According to HSE06, a (010)-oriented monoclinic Co2Ge2La2N surface (C2/m, monoclinic) (9.8 Å thick layer) has a work function Φ of 3.61 eV.

At the HISS level, orthorhombic strontium gallate (Ama2, orthorhombic) shows a calculated largest energy gap near the Fermi level of 5.439 eV and a calculated HOMO-LUMO gap of 5.439 eV. In experiments on SrGa2O4 (phase not stated), the optical gap is 4.7 eV (optical absorption).

At the r2SCAN+D4 level, a neutral N-on-P antisite defect (site 1 of 3) in tetragonal Al3NP2 (P-4m2, tetragonal) (vs. pure elements, 48 atoms/cell) (remark: doubtful: it includes the strain energy of another functional's geometry) shows a defect formation energy of -1.05 eV.

According to r2SCAN, the (100) surface of K2MgGeS4 (C2) (7.1 Å film) has an electron affinity of 1.63 eV.

At the r2SCAN level, the (110) surface of MgIr2In (Fm-3m) (8.9 Å film) shows a mean nearest-neighbour distance of 2.682 Å, a film thickness (nucleus to nucleus) of 7.270 Å and a shortest interatomic distance of 2.616 Å.

According to LDA, tetragonal La5SSe4 (I4/mmm, tetragonal) has a DOS near EF (about ±0.2 eV) of 0.511 states/eV per atom.

At the r2SCAN level, a neutral Zn-on-Cd antisite defect (6-fold site) in orthorhombic Cd3O8Sn2Zn (Imm2, orthorhombic) (cell size N_atoms = 28) shows a mean radial displacement of the defect's first coordination shell (positive outward) of -0.125 Å and a largest displacement magnitude among host-lattice atoms of 0.155 Å.

According to LDA, a two-dimensional crystal of trigonal FeNiTe (P-3m1, trigonal) (2 monolayers) has a work function Φ of 4.14 eV.

According to r2SCAN, a neutral vacant Y site (site 1 of 2) in monoclinic InN6Sc3Y2 (Pm, monoclinic) (cell size N_atoms = 24) (remark: doubtful: the moment doesn't fit the electron count, so bands are partly filled on this k-mesh) has a net spin magnetization integrated over the cell of 2.771 Bohr magnetons and a largest atomic spin magnetic moment of 0.471 Bohr magnetons.

At the r2SCAN+D4 level, a (100)-oriented tetragonal CuInMg2S4 surface (I-42m, tetragonal) (5.6 Å thick layer) (remark: doubtful: it includes the strain energy of another functional's geometry) shows a surface energy per unit area of 1.22 J/m2.

At the PBEsol level, orthorhombic NbO8TiW2 (Cmmm, orthorhombic) shows a Debye temperature derived from elastic moduli of 567.0 K.

At the r2SCAN+SOC level, a (10-11)-oriented rhombohedral Ir6Ta7 surface (R-3m, rhombohedral) (4.5 Å thick layer) shows a work function Φ of 4.37 eV.

According to LDA, W incorporated on the Hf sublattice (site 1 of 3) in rhombohedral Hf3N4V (R-3m, rhombohedral) (W doping level: 5.56%) has a DOS near EF (about ±0.4 eV) of 0.417 states/eV per atom.

According to HSE06+D3(BJ), HfZrS2Te2 (P2/m) has a calculated band gap of 0.00 eV.

At the rVV10 level, a neutral Se-on-Cr antisite defect (next to 3 S and 3 Se) in trigonal Cr2S3Se (P3m1, trigonal) (cell size N_atoms = 24) (remark: doubtful) shows a net spin magnetization integrated over the cell of 0.264 Bohr magnetons and a largest atomic spin magnetic moment of 1.661 Bohr magnetons.

According to HSEsol, a (001)-oriented orthorhombic AsMgPd2 surface (Pnma, orthorhombic) (5.6 Å thick layer) has a DOS near EF (about ±0.2 eV) of 0.405 states/eV per atom.

According to PBEsol, Mn incorporated on the Co sublattice (site 1 of 7) in trigonal Co7Rh4Ru3 (P3m1, trigonal) (Mn doping level: 4.76%) has a DOS near EF (about ±0.4 eV) of 1.226 states/eV per atom, a spin polarisation of the electronic states near the Fermi level of -6.47 %, a net spin magnetization integrated over the cell of 33.08 Bohr magnetons and a largest atomic spin magnetic moment of 2.489 Bohr magnetons.

At the r2SCAN level, a Nb substitutional in hcp nickel (P6_3/mmc, hexagonal) (sublattice concentration 1/36) (remark: doubtful) shows a net spin magnetization integrated over the cell of 21.46 Bohr magnetons.

According to r2SCAN+SOC, a (001)-oriented monoclinic Hf2N4Sc3 surface (C2/m, monoclinic) (20.2 Å thick layer) has a work function Φ of 3.72 eV.

According to MACE-MPA-0 (machine-learned potential), Cr4Fe8Al3Ga (P-43m) has a mean atomic volume of 12.4 Å3/atom.

At the HSE06 level, tetragonal HgMgP4Pb2 (I-4, tetragonal) shows a formation energy of 0.00 eV per atom.

At the r2SCAN level, a (001)-oriented orthorhombic Ge2Hf2NbTa surface (Immm, orthorhombic) (14.7 Å thick layer) shows a surface energy per unit area of 1.88 J/m2.

According to MN12-SX, K incorporated on the Rb sublattice (next to 1 S and 5 Se) in triclinic Rb2SSb2Se3 (P1, triclinic) (sublattice concentration 1/8) has a calculated largest energy gap near the Fermi level of 1.895 eV and a calculated HOMO-LUMO gap of 1.895 eV.

At the r2SCAN0 level, Ga substituting for Sc in wolframite-type ScNbO4 (P2/c) (1 in 4) shows a calculated largest energy gap near the Fermi level of 6.180 eV and a calculated HOMO-LUMO gap of 6.180 eV. As measured, ScNbO4 (P2/c) has an optical gap of 4.8 eV (from a fit with excitons, not a Tauc plot, at room temperature, by diffuse reflectance, on a powder).

At the r2SCAN level, a (10-10)-oriented trigonal Co2Fe3Pt surface (P-3m1, trigonal) (10.5 Å thick layer) (remark: doubtful: the result may have an error that comes from the set-up or the analysis) shows a largest atomic spin magnetic moment of 3.322 Bohr magnetons.

According to PET-OMat-S (machine-learned potential), Cl incorporated on the Se sublattice (3-fold site) in monoclinic CdRbSe2Tl (C2/m, monoclinic) (sublattice concentration 1/12) has an energy of substitution of -0.87 eV.

According to PBEsol, monoclinic AlGa3Zr3 (C2/m, monoclinic) has a Debye temperature derived from elastic moduli of 421.1 K.

At the PBEsol level, Pb incorporated on the In sublattice in orthorhombic Al4GaIn2P7 (Imm2, orthorhombic) (sublattice concentration 1/4) shows an energy of substitution of 1.64 eV.

At the TM level, trigonal Cu2Pt (P-3m1, trigonal) (remark: doubtful: it includes the strain energy of another functional's geometry) shows a formation energy of -0.08 eV per atom.

According to r2SCAN, tetragonal La2Ru2SiSn (P4mm, tetragonal) has a B0 of 71 GPa.

At the SevenNet-0 (machine-learned potential) level, Hf incorporated on the La sublattice (site 3 of 3) in monoclinic BaLa5Sb6 (C2/m, monoclinic) (sublattice concentration 1/15) shows an energy of substitution of 1.85 eV.

At the HSE06 level, a (11-20)-oriented hexagonal BiGa4In surface (P6/mmm, hexagonal) (7.1 Å thick layer) (remark: doubtful) shows a DOS near EF (about ±0.2 eV) of 0.350 states/eV per atom.